First-principles data

Experimentally, CsNO3 (P31) has a = 10.95, c = 7.716 Å (II (trigonal), 298 K).
Task: estimate the HSE result for phase II cesium nitrate.
Answer: cell parameter a 11.075 angstrom and c 7.841 angstrom

Q: What does r²SCAN give for alpha-TiAu?
A: The ΔEf is -0.5 eV atom⁻¹.

Measurements on ZrCoSb (F-43m) find a Young's modulus of 207 GPa (half-Heusler, polycrystal, spark plasma sintered, PEM).
Task: estimate the DFT-LDA result for half-Heusler ZrCoSb.
Answer: isotropic shear modulus 89.1 GPa, orientation-averaged Young's modulus 225 GPa, Poisson's ratio (polycrystalline average) 0.265, C11 311 GPa, C12 83.8 GPa and C13 83.8 GPa

Experimentally, PtTe (R-3m) has a = 3.953, c = 19.794 Å (single crystal, 200 K, single-crystal X-ray diffraction).
Task: estimate the DFT-LDA result for rhombohedral PtTe in #166.
Answer: cell parameter a 3.935 angstrom and c 19.691 angstrom

In the lab, HoMnO3 (P63cm) shows an ordered moment of 3.5 μB (hexagonal YMnO3 type, for Mn, neutron diffraction).
Task: estimate the r2SCAN+U result for h-holmium manganite (remark: 4f moments left out).
Answer: spin moment per Mn atom 3.27 Bohr magnetons

Experiment gives Ru (P63/mmc) a C33 of 624 GPa, a C44 of 189.2 GPa (hexagonal, single crystal, 293 K, ultrasonic) and a C66 of 187.5 GPa (hcp, 300 K).
Task: estimate the BEEF-vdW result for hcp ruthenium.
Answer: C33 611 GPa, C44 177 GPa and C66 186 GPa

When YCo3B2 (P6/mmm) is measured, a = 5.02, c = 3.027 Å (polycrystal, X-ray diffraction).
Task: estimate the r2SCAN0 result for hexagonal YCo3B2 in #191.
Answer: cell parameter a 5.192 angstrom and c 2.953 angstrom

Q: What does an optimally tuned hybrid with spin-orbit coupling give for orthorhombic BaLa2In2Se7 in #55 (on the r2SCAN+rVV10 structure)?
A: The computed VBM–CBM gap is 1.8 eV.

Task: estimate the r²SCAN result for bismuthinite (bismuth sulfide) in #62.
Answer: frequency of the highest optical mode at Γ with LO–TO splitting 305 1/cm

Q: What does PBE+D3 give for Bi3(TeO6)(BO3) in P63?
A: The ΔEf is -1.5 eV atom⁻¹.

In the lab, Cs2HgSn3Se8 (P212121) shows a band gap of 1.96 eV (orthorhombic).
Task: estimate the B3LYP result for orthorhombic Cs2HgSn3Se8 in #19 (on the r2SCAN+rVV10 structure) (remark: it relaxed far from the starting structure).
Answer: computed VBM–CBM gap 2.2 eV

Task: estimate the GGA-PBEsol result for orthorhombic chromium(II) orthosilicate (Cr2SiO4) in #70 (remark: it relaxed far from the starting structure).
Answer: spin moment per Cr atom 1.55 Bohr magnetons

As measured, CrF2 (P21/c) has a = 3.505 Å (diffraction cell quoted from ICSD 31827, on the paper's own axes).
Task: estimate the r2SCAN0 result for monoclinic chromium(II) fluoride (CrF2) in #14.
Answer: cell parameter a 3.530 angstrom, b-axis length 4.685 angstrom, c 5.523 angstrom and β 122.42 °

In experiments on Pb5Ge3O11 (P3), the band gap is 3.2 eV (single crystal, approximate).
Task: estimate the optB88-vdW result for Pb5Ge3O11 in P3.
Answer: computed Eg^dir 2.45 eV

In experiments on ZnSnP2 (I-42d), the band gap is 1.66 eV (298 K, direct).
Q: What does HSE06+D3 give for chalcopyrite-type zinc tin phosphide?
A: The computed Eg^dir is 1.90 eV.

Experimentally, KAsSe2 (P1) has a volume of 30.79 Å³/atom (diffraction).
Q: What does r²SCAN give for monoclinic KAsSe2 in #9?
A: The atomic volume is 32 Å3/atom.

Q: What does vdW-DF-cx give for PbHfO3 in Pbam?
A: The ΔEf is -2.6 eV atom⁻¹.

When EuSe (Fm-3m) is measured, the zone-centre LO phonon is 189 cm⁻¹ (cubic, 2 K, IR measurement).
Task: estimate the AM05 result for rock-salt europium selenide (remark: the same as its TO mode, since it is a metal in this method).
Answer: wavenumber of the LO mode at the zone centre 147 1/cm

Measurements on LiF (Fm-3m) find a highest zone-centre phonon of 305.2 cm⁻¹.
Q: What does PET-MAD, harmonic, on a structure that the potential relaxed and DFT didn't give for griceite (lithium fluoride) (remark: without LO-TO splitting)?
A: The ω_max(Γ) is 306 1/cm.

Q: What does r2SCAN0 give for tetragonal ScCu2 in #139?
A: The atomic volume is 15 Å3/atom.

In experiments on CrB2 (P6/mmm), a = 2.972, c = 3.083 Å (single crystal, single-crystal neutron diffraction).
Q: What does DFT-LDA give for AlB2-type chromium diboride?
A: The cell parameter a is 2.952 angstrom and the c is 2.850 angstrom.

In the lab, Au (Fm-3m) shows a C44 of 42 GPa (fcc).
Task: estimate the r2SCAN+rVV10 result for fcc gold.
Answer: C33 184 GPa, C44 31.6 GPa and C66 31.6 GPa

In experiments on AlSb (F-43m), the zone-centre TO phonon is 319 cm⁻¹ (300 K).
Task: estimate the optB88-vdW result for cubic aluminum antimonide.
Answer: transverse optical phonon frequency at the Γ point 304 1/cm

Task: estimate the r²SCAN result for α-iron tetraphosphide in #14.
Answer: energy of cohesion 3.99 eV atom⁻¹

Experiment gives Ti2GeC (P63/mmc) a = 3.078 Å (powder).
Task: estimate the r²SCAN result for Ti2GeC MAX phase.
Answer: cell parameter a 3.084 angstrom and c 12.912 angstrom

In the lab, SnSe (Pnma) shows a bulk modulus of 39.8 GPa (GeS-type orthorhombic (Phase I), powder, 300 K, EOS fit to synchrotron XRD P-V data).
Task: estimate the revPBE, Reuss's bound, as under hydrostatic pressure result for α-SnSe in Pnma.
Answer: bulk modulus 12 GPa

Experimentally, La (P63/mmc) has a bulk modulus of 24.3 GPa (298 K, isothermal).
Task: estimate the GGA-PBE result for dhcp lanthanum in #194.
Answer: bulk modulus 25 GPa

Task: estimate the r2SCAN+rVV10 result for tetragonal Hf3Ge2 in #127.
Answer: ΔEf -0.8 eV atom⁻¹

Q: What does r2SCAN0 give for hexagonal SrIn2As2 in #194?
A: The ΔEf is -0.9 eV atom⁻¹.

Q: What does rVV10 give for MgIn2S4 in Imma?
A: The cell parameter a is 7.741 angstrom, the b-axis length is 7.664 angstrom and the c is 10.845 angstrom.

As measured, Cu2ZnGeSe4 (I-42m) has a volume of 21.73 Å³/atom (diffraction).
Task: estimate the rev-vdW-DF2 result for stannite-type copper zinc germanium selenide.
Answer: atomic volume 22 Å3/atom

In experiments on KH (Fm-3m), the cohesive energy is 88 kcal/mol (atomization energy per formula unit).
Task: estimate the r²SCAN result for cubic potassium hydride (KH) in #225.
Answer: energy of cohesion 1.88 eV atom⁻¹